| Formula | Space group | System | Theory | Remark | Mean atomic volume [Å3/atom] | experiment |
|---|---|---|---|---|---|---|
| Ni$_5$InSn$_2$ intermetallic | R3m | at 2 GPa | PBEsol | - | 14.4 | - |
| C$_4$H$_{12}$Br$_4$FeP | F$\bar{4}$3m | at 2 GPa | CHGNet 0.3.0+D3(BJ) (machine-learned potential) | - | 12.4 | - |
| CoNiAl2 | P4/mmm | - | EAM (force field) | - | 13.2 | - |
| G-phase MnAl$_{12}$ | - | at 10 GPa | PBEsol | - | 14.4 | - |
| barium strontium yttrium oxide BaSrY$_2$O$_5$ | P$\bar{1}$ | P$\bar{1}$ ordering, 0% unlike pairs | r2SCAN | - | 16.7 | - |
| platinum titanium silicide Pt$_2$Ti$_3$Si$_4$ | P3m1 | - | PBEsol | - | 16.1 | - |
| magnesium cadmium mercury selenide Mg$_4$CdHgSe$_6$ | P1 | - | r2SCAN | - | 27.1 | - |
| manganese sulfide MnS$_2$ | Fmm2 | - | rev-vdW-DF2 | doubtful: it relaxed to a cell whose proportions differ from the given one's by over 8% | 16.1 | MnS2 (Pa-3): volume = 18.76 Å³/atom (diffraction) |
| CrPt3 | I4/mmm | spins parallel | PBEsol | - | 14.3 | CrPt3 (Pm-3m): volume = 14.52 Å³/atom (diffraction) |
| delta-Ni$_2$Si | - | (100) biaxial strain, ε = -1.5% | r2SCAN | - | 10.6 | unstrained Ni2Si (Pnma): volume = 10.87 Å³/atom (diffraction) |
| Ge1 Pb3 S1 Se2 Te1 | C2/m | - | r2SCAN | - | 28.1 | - |
| VTaS4 | P21212 | - | PBEsol | - | 17.4 | - |
| Ga2 Mn1 O8 Sb1 | Cmmm | - | PBEsol | - | 10.2 | - |
| bismuth tin antimonide Bi$_2$Sn$_3$Sb$_6$ | R3m | - | r2SCAN | - | 31.0 | - |
| lead yttrium niobium oxide Pb$_2$YNbO$_6$ | C2/m | - | PBEsol | - | 14.2 | - |
| cesium chromium telluride CsCrTe$_2$ | R3m | at 2 GPa | PBEsol | - | 29.6 | - |
| plutonium selenide PuSe$_2$ | P4/nmm | (001) biaxial strain, ε = +1% | r2SCAN | - | 24.1 | - |
| NiAs-type PtSn | - | - | r²SCAN+SOC | - | 20.2 | volume = 19.78 Å³/atom (diffraction) |
| Pt2 Se3 Ta1 Te3 | Cm | at 4 GPa | HSE06+D3(BJ) | - | 21.3 | - |
| scandium rhodium cobalt boride ScRh$_2$CoB | P4/mmm | - | PET-OMat-S (machine-learned potential) | - | 13.2 | - |
| Pd5Pt4 | C2/m | - | EAM (force field) | - | 14.7 | - |
| strontium titanium nickel arsenide SrTiNiAs$_2$ | I$\bar{4}$m2 | - | LDA | - | 18.9 | - |
| Br1 Cl2 Cs3 | P$\bar{6}$m2 | +1.6% uniaxial deformation along [0001] | LDA | - | 40.1 | - |
| D019 Ti$_3$Sn | P6$_3$/mmc | (0001) biaxial strain, ε = +2% | PET-OMAD-S (machine-learned potential) | - | 17.8 | - |
| Cl2 I1 Li1 | P6$_3$/mmc | at 2 GPa | LDA | - | 23.3 | - |
| hafnium niobium carbide Hf$_4$NbC$_5$ | I4/m | - | PBEsol | - | 11.9 | - |
| BaGa2GeO6 | R-3 | R-3 order with 33% unlike pairs | r2SCAN | - | 14.4 | - |
| manganese aluminum tin oxide MnAl$_2$SnO$_6$ | R3 | - | HSE06 | - | 9.9 | - |
| BeFe2O4 | Pnma | - | PBE+U | - | 9.7 | - |
| Sb2 Se2 Te1 | R$\bar{3}$m | - | PET-OMAD-S+D3(BJ) (machine-learned potential) | - | 26.3 | Sb2 Se2 Te1 (R3m): volume = 28.79 Å³/atom (diffraction) |
| L10 FePd | P4/mmm | spins parallel | PBEsol | - | 13.2 | - |
| Sn5Ge4Si3 | P3m1 | - | r2SCAN | - | 26.9 | - |